Computed values

| formula | symmetry | case | method | remark | result | observed |
|---|---|---|---|---|---|---|
| In2NiLaSi | Imm2, orthorhombic | - | r²SCAN | - | heat of formation -0.4 eV/atom | - |
| ordered Ag2AuTa0.5Nb0.5S4 | P-4m2, tetragonal | -3% (001) biaxial strain, out-of-plane dimension fixed | r²SCAN | without LO-TO splitting | maximum zone-center phonon frequency (no LO-TO splitting) 389 cm^-1 | - |
| Pb2Li2Se3 | C2/m, monoclinic | - | r²SCAN | - | direction-averaged hole mass mh (harmonic mean) 0.591 m0; highest Γ-point phonon frequency of the simulation cell 368.6 cm^-1 | - |
| PtRu | Pmma, orthorhombic | - | AM05 | - | mean density of states in a window of roughly ±0.2 eV centred on EF 1.571 states/eV per atom; mean carrier speed at the Fermi energy 3.023 10⁵ m/s | - |
| ordered Si0.5Ge0.5 | P-4m2, tetragonal | ε_[100] = +2%, uniaxial | MACE-MPA-0 (machine-learned potential) | - | strain energy per atom 3.122 meV per atom; σ (uniaxial, tension positive) 2.277 GPa | - |
| AlLuLa2O6 | P21/c, monoclinic | in the La2LuScO6 lattice | r²SCAN | - | average nearest-neighbor distance 2.118 Å; avg. NN distance at the Al site (6 neighbors) 2.007 Å | - |
| MgY2Ag | P4mm | - | PET-OMat-S (machine-learned potential) | - | bulk modulus K 45 GPa | - |
| Cs2ClBr | P4/mmm | - | TPSS | - | volume 48 Å³ per atom | - |
| Cs2SbOF5 | I4mm | - | r²SCAN | - | lowest zone-centre optic mode frequency (negative when imaginary) 44.01 cm^-1; mean high-frequency relative permittivity 2.116; n∞ (orientational average) 1.455; Δn (ne − no) 0.012 | - |
| GaZn2Ti3 | P4/mmm, tetragonal | - | vdW-DF3-opt2 | - | volume 15 Å³ per atom | - |
| Hf6CNO | P312, trigonal | ε_[1-100] = -4.5%, uniaxial | PBEsol | without LO-TO splitting | maximum zone-center phonon frequency (no LO-TO splitting) 633 cm^-1 | - |
| ordered Ru2Ge0.5Si0.5 | P4/mmm, tetragonal | - | WC | - | calculated E_gap 0.0 eV | - |
| Te3SeO8 | Pm | - | HSE06+D3(BJ) | - | volume 15 Å³ per atom | Te3SeO8 (P-1): volume 14.64 Å³/atom (diffraction) |
| GaPd2Mg | Cmcm, orthorhombic | - | r²SCAN | - | room-temperature resistivity 12 uOhm cm | - |
| A15 PtCr3 | Pm-3n, cubic | - | HSE06 | - | volume 12 Å³ per atom | volume 13.03 Å³/atom (diffraction) |
| Mo2ZrTaP4 | Pmm2, orthorhombic | - | mBEEF | - | heat of formation -0.8 eV/atom | - |
| SnIrCa | P4/nmm, tetragonal | pressure: 3 GPa | HSE06 | without LO-TO splitting | maximum zone-center phonon frequency (no LO-TO splitting) 223 cm^-1 | - |
| Cu3RhMg4 | P4/mmm, tetragonal | - | PET-MAD-S 1.6 (machine-learned potential) | - | heat of formation -0.2 eV/atom | - |
| N2H8AtCl | F-43m, cubic | pressure: 6 GPa | r²SCAN | - | calculated E_gap 4.8 eV | - |
| Al3CuPt4 | P4/mmm, tetragonal | in the Ni4CuAl3 lattice | r²SCAN | - | mean density of states in a window of roughly ±0.2 eV centred on EF 0.312 states/eV per atom | - |
| SnInRhBa | R3m, rhombohedral | - | r²SCAN | - | mean density of states in a window of roughly ±0.2 eV centred on EF 0.648 states/eV per atom; mean carrier speed at the Fermi energy 4.584 10⁵ m/s; direction-averaged Drude plasma frequency 3.942 eV; basal-plane Drude plasma energy ħω_p 4.282 eV; unscreened plasma frequency along c 3.151 eV; direction-averaged ρλ 17.46 10⁻¹⁶ Ω m² | - |
| GdNiAs | P63/mmc | - | HSE06 | - | calculated E_gap 0.0 eV | - |
| P2Sb2S3 | R-3m | - | rVV10 | - | lowest zone-centre optic mode frequency (negative when imaginary) -132.1 cm^-1 | - |
| Ga4BP4Sb | R3m, rhombohedral | pressure: 12 GPa | r²SCAN | - | unit-cell edge length a 3.664 Å; lattice parameter c 46.14 Å; crystal density 4.971 g/cm3; average nearest-neighbor distance 2.234 Å; shortest Ga–X distance (X in the first shell) 2.233 Å; maximum first-shell bond length around gallium 2.448 Å | - |